DFT results

According to DFT-HSE06, Pt4Co3Fe2 in #12 has a density of states within about 0.2 eV of the Fermi energy of 0.313 states/eV per atom, a spin polarisation near the Fermi level of -36.81 % and a largest local magnetic moment (spin contribution) of 3.534 Bohr magnetons.
At the r²SCAN-L level, Pt3Rh in #221 (biaxially strained by +1.2% in the (001) plane) shows a density of states within about 0.2 eV of the Fermi energy of 1.894 states/eV per atom, an average Fermi velocity of 3.199 10⁵ m/s, an E_strained − E_unstrained of 3.194 meV/atom and an avg. in-plane stress (+ = tension) of 2.932 GPa.
At the r²SCAN+rVV10 level, AlNi2V in #123 (biaxially strained by -2% in the (001) plane) shows a density of states within about 0.2 eV of the Fermi energy of 0.882 states/eV per atom, an average Fermi velocity of 3.211 10⁵ m/s, an E_strained − E_unstrained of 5.205 meV/atom and an avg. in-plane stress (+ = tension) of -3.918 GPa.
At the DFT-r2SCAN level, Al4CuCo5 in #123 (at a pressure of 5 GPa) shows a density of states within about 0.2 eV of the Fermi energy of 0.546 states/eV per atom, a spin polarisation near the Fermi level of -53.19 % and a largest local magnetic moment (spin contribution) of 0.950 Bohr magnetons.
At the DFT-PBEsol level, In2Mo2C in #194 shows a density of states within about 0.2 eV of the Fermi energy of 0.484 states/eV per atom.
According to DFT-PBEsol, AuCuPt2Mn4 in #21 has a density of states within about 0.2 eV of the Fermi energy of 0.401 states/eV per atom, a spin polarisation near the Fermi level of -1.39 % and a largest local magnetic moment (spin contribution) of 3.466 Bohr magnetons.
According to DFT-PBEsol, Ag6La2Ca in #191 (-2.4% [11-20] uniaxial strain) has a density of states within about 0.2 eV of the Fermi energy of 0.773 states/eV per atom, an E_strained − E_unstrained of 1.946 meV/atom and a uniaxial stress (tension positive) of -1.172 GPa.
At the DFT (LDA) level, FePt2Rh in I-4m2 shows a density of states within about 0.2 eV of the Fermi energy of 1.273 states/eV per atom, an average Fermi velocity of 2.740 10⁵ m/s, a spin polarisation near the Fermi level of 3.12 %, a largest local magnetic moment (spin contribution) of 2.863 Bohr magnetons, a magneto-crystalline anisotropy energy per atom (positive values indicate an easy axis) of -0.974 meV/atom and a magnetocrystalline anisotropy energy density (positive for an easy axis) of -11.52 MJ/m³.
At the DFT-r2SCAN level, AlCuPd2 in #123 (keeping the Pd2CuIn lattice) shows a density of states within about 0.2 eV of the Fermi energy of 0.210 states/eV per atom and an average Fermi velocity of 5.764 10⁵ m/s.
According to DFT-PBEsol, TiScP2 in #123 has a density of states within about 0.2 eV of the Fermi energy of 0.474 states/eV per atom and an average Fermi velocity of 4.882 10⁵ m/s.
In the lab, AlNi3 (Pm-3m) shows an ordered moment of 0.075 μB (cubic Cu3Au type (L1_2), for Ni, magnetisation). At the HSE12s level, γ′-AlNi3 in #221 shows a density of states within about 0.2 eV of the Fermi energy of 0.289 states/eV per atom, a spin polarisation near the Fermi level of -5.05 % and a largest local magnetic moment (spin contribution) of 0.690 Bohr magnetons.
According to DFT-r2SCAN, SnCd3Se3Te in #38 (keeping the Pb3SnSe3Te lattice) has a density of states within about 0.2 eV of the Fermi energy of 0.069 states/eV per atom.